First-principles data

Calculations on Va$_{Ge}$[0] in Mg$_{2}$GeSiO$_{6}$ [R3] (supercell of 40 atoms) with PBE yield a calculated largest energy gap near the Fermi level of 3.863 eV and a calculated HOMO-LUMO energy gap ΔE$_{HL}$ of 0.000 eV. Calculations on Va$_{Zn}$[0] in magnesium zinc oxide MgZnO$_{2}$ [P3m1] (supercell of 36 atoms) with HSE06 yield a calculated largest energy gap near the Fermi level of 2.610 eV, a calculated HOMO-LUMO energy gap ΔE$_{HL}$ of 0.037 eV, a net spin magnetisation per cell of 2 μ_B and a maximum atom-resolved spin moment of 0.379 μ_B. In experiments on MgZnO2 (alloy, P63mc), the band gap is 4.5 eV (film). Calculations on GaAl3O6 [R3] with PBE+D3 yield a calculated largest energy gap near the Fermi level of 4.543 eV and a calculated HOMO-LUMO energy gap ΔE$_{HL}$ of 4.543 eV. Experiment gives GaAl3O6 (alloy, R-3c) a band gap of 7.88 eV (film, XPS energy-loss onset). Calculations on trigonal Se [P3$_{2}$21] with PBE+D3(BJ) (remark: doubtful: it relaxed to a cell whose proportions differ from the given one's by over 8%) yield a calculated largest energy gap near the Fermi level of 0.471 eV and a calculated HOMO-LUMO energy gap ΔE$_{HL}$ of 0.471 eV. In experiments on it, the band gap is 1.8 eV (grey (trigonal)). Calculations on In$_{Pb}$ in lead zirconium titanium oxide Pb$_{2}$ZrTiO$_{6}$ [Pmm2] (1 out of 6) with HSEsol (remark: doubtful) yield a calculated largest energy gap near the Fermi level of 1.167 eV. With PBEsol, we obtain for a sheet of SnSe2 a calculated largest energy gap near the Fermi level of 0.779 eV and a calculated HOMO-LUMO energy gap ΔE$_{HL}$ of 0.779 eV. Calculations on zinc-blende InAs [F-43m] with PBE0 yield a calculated largest energy gap near the Fermi level of 0.800 eV and a calculated HOMO-LUMO energy gap ΔE$_{HL}$ of 0.800 eV. Measurements on it find a band gap of 0.36 eV (cubic, 300 K). Calculations on stannite-type SnZnCu$_{2}$Se$_{4}$ with PBE yield a calculated largest energy gap near the Fermi level of 0.478 eV and a calculated HOMO-LUMO energy gap ΔE$_{HL}$ of 0.000 eV. In the lab, SnZnCu2Se4 (kesterite, I-4) shows a band gap of 1.0 eV (approximate value).